{"formula": "α-CuGaO₂", "xc": "DFT-PBEsol", "calculated energy gap [eV]": 0.9, "measured": "band gap = 2.55 eV (powder, optical absorption)"}
{"formula": "Pb₃Zr₂TiO₉", "sg": "Cm", "case": "uniaxially strained by +1.5% along [001]", "xc": "CHGNet 0.3.0+D3(BJ) (machine-learned potential)", "V/N [Å3/atom]": 14}
{"formula": "Pb₂SeTe", "sg": "P3m1", "xc": "PET-OMat-S (machine-learned potential)", "V/N [Å3/atom]": 41}
{"formula": "ZrTaC₂", "sg": "P4/mmm", "case": "(001)-plane biaxial strain: +0.8%", "xc": "DFT-PBE", "density of states within about 0.2 eV of the Fermi energy [states/eV per atom]": 0.290, "mean carrier speed at the Fermi energy [10⁵ m/s]": 7.465, "E_strained − E_unstrained [meV per atom]": 2.835, "average in-plane normal stress (+ tensile, − compressive) [GPa]": 4.955}